Computed values

PBE run on CsRbSn2Cl6 [No. 123] finished: harmonic mean of the directional hole effective masses = 0.110 m_0
PET-MAD-S 1.6 (machine-learned potential) run on wurtzite SnC, ε_biax = -0.75% in the (0001) plane finished: mean atomic volume = 15.9 Å^3/atom
PBEsol run on Mg5ZnSe6 [No. 123] finished: calculated density = 4.590 g cm⁻³, avg. NN distance rNN = 2.685 Å, cell parameter a = 3.834 Å, cell parameter along the c axis = 16.26 Å, mean distance between the selenium site and the 6 closest atoms = 2.711 Å
RPBE run on Cr3FeSi4 [No. 146] finished: mean density of states in a window of roughly ±0.2 eV centred on EF = 0.704 states/eV per atom, spin polarization near the Fermi level = -8.04 %, largest local magnetic moment (spin contribution) = 0.866 μ_B
PBE run on HfZrSiGeO8 [No. 82], applied [110]–[001] shear of +3.38% finished: E_strain = 2.531 meV atom⁻¹, shear stress τ = 2.286 GPa
PBEsol run on mixed-valence perovskite CsAuCl3 finished: cell parameter a = 7.322 Å, cell parameter along the c axis = 10.83 Å, calculated density = 4.991 g cm⁻³, avg. NN distance rNN = 2.592 Å, min. Au–1NN distance = 2.294 Å, longest Au bond length in the first coordination shell = 2.333 Å; vs experiment: a = 7.51, c = 10.89 Å (K7_6)
MACE-MPA-0 (machine-learned potential) run on ordered CuS0.5Se0.5 [No. 187] finished: mean atomic volume = 18.9 Å^3/atom
PBE run on α-quartz SiO2, +2.4% biaxial (0001) strain at constant perpendicular cell length finished: avg. NN distance rNN = 1.627 Å, min. Si–1NN distance = 1.627 Å, longest Si bond length in the first coordination shell = 1.628 Å
TPSS run on ordered SnSe0.5Te0.5 [No. 38], ε_biax = +3% in the (001) plane finished: theoretical E_gap = 0.49 eV
PBE+D3(BJ) run on ordered Mg0.25Zn0.75O [No. 8] (remark: doubtful: it includes the strain energy of another functional's geometry) finished: formation energy from the elements = -1.75 eV atom⁻¹
PET-OMat-S+D3(BJ) (machine-learned potential) run on ordered In0.75Ga0.25Se [No. 156] finished: polycrystalline shear modulus in the Voigt-Reuss-Hill approximation = 13.04 GPa, isotropic Young's modulus in the Voigt–Reuss–Hill (VRH) scheme = 33.84 GPa, elastic stiffness coefficient c11 = 65.86 GPa, elastic stiffness coefficient c12 = 22.82 GPa, elastic stiffness coefficient c13 = 12.09 GPa, elastic stiffness coefficient c33 = 37.59 GPa
PBE run on Cs2InBiBrCl5 [I4mm] finished: electron effective mass m* = 0.29 m_0
PBEsol run on Fe2RhAl [No. 123] finished: mean density of states in a window of roughly ±0.2 eV centred on EF = 0.768 states/eV per atom, avg. Fermi velocity vF = 2.786 10⁵ m/s, spin polarization near the Fermi level = 40.08 %, largest local magnetic moment (spin contribution) = 2.069 μ_B
GFN1-xTB (tight binding) run on β-Cu2HgI4 [I-42m], -2.4% biaxial strain in the (100) plane finished: harmonic mean of the directional hole effective masses = 1.199 m_0, E_strain = 3.804 meV atom⁻¹, avg. in-plane stress (+ = tension) = -0.794 GPa
TPSS run on Hf2Zr2N3 [No. 160] (remark: doubtful: it includes the strain energy of another functional's geometry) finished: formation energy from the elements = -1.58 eV atom⁻¹
PBE run on ordered Sc0.5Al0.5N [No. 33] finished: calculated density = 3.356 g cm⁻³, avg. NN distance rNN = 1.947 Å, cell parameter a = 5.785 Å, b = 6.790 Å, cell parameter along the c axis = 5.037 Å, shortest Al–X distance (X any atom) = 1.891 Å
PBE+D3(BJ) run on WMoS2Se2 [No. 187], under uniaxial strain of -0.75% in the [1-100] direction finished: min. optical phonon freq. at Γ (imag. as negative) = 29.53 cm⁻¹
PET-OMAD-S (machine-learned potential) run on MoSe2, freestanding sheet, ΔL/L0 = +2% along the in-plane direction orthogonal to a shortest lattice vector, other dimensions clamped finished: min. optical phonon freq. at Γ (imag. as negative) = 160.9 cm⁻¹
PBE run on ZnTe, +3% [110] uniaxial strain, lateral dimensions fixed finished: min. optical phonon freq. at Γ (imag. as negative) = 155.8 cm⁻¹
PET-OMat-S (machine-learned potential) run on ordered In0.75Ga0.25 [No. 65], at 4 gigapascals finished: mean atomic volume = 23.3 Å^3/atom
HSE06@PBE run on MgCdZn2S4 [No. 38] finished: theoretical E_gap = 3.03 eV
PBEsol run on ordered TaAs0.5P0.5 [No. 187], under uniaxial strain of +3% in the [11-20] direction finished: ⟨ε⊥⟩ = -0.797 %
LDA run on HfSi7C8 [P3m1] finished: formation energy from the elements = -0.18 eV atom⁻¹
PW91 run on GeBi2Te4, freestanding sheet, -0.8% in-plane uniaxial strain perpendicular to the shortest lattice vector finished: electron effective mass m* = 0.11 m_0
r2SCAN run on HfTi3Si8 [Amm2] finished: mean density of states in a window of roughly ±0.4 eV centred on EF = 0.254 states/eV per atom
PET-OMat-S (machine-learned potential) run on MnP-type FeP [Pnma], -3% biaxial strain in the (010) plane finished: mean atomic volume = 11.1 Å^3/atom; vs experiment: unstrained FeP (Pnma): volume = 11.80 Å³/atom (diffraction)
PBE run on Al2NP [No. 156], under uniaxial strain of +2.4% in the [1-100] direction finished: mean atomic volume = 15.4 Å^3/atom
PBEsol run on Pb2GaSbO6 [No. 123], ε_biax = -1% in the (100) plane finished: mean atomic volume = 12.3 Å^3/atom
PBE run on Si2C [No. 164] finished: mean atomic volume = 15.4 Å^3/atom
PBE run on Ag2PdSn [No. 6], +2% biaxial (001) strain at constant perpendicular cell length finished: mean density of states in a window of roughly ±0.2 eV centred on EF = 0.414 states/eV per atom, E_strain = 8.942 meV atom⁻¹, avg. in-plane stress (+ = tension) = 3.716 GPa
PET-MAD-S 1.6 (machine-learned potential) run on Li3Au [No. 225] finished: bulk modulus K = 37 GPa
PET-OMAD-S (machine-learned potential) run on Na4AsBr [No. 139] finished: mean atomic volume = 28.2 Å^3/atom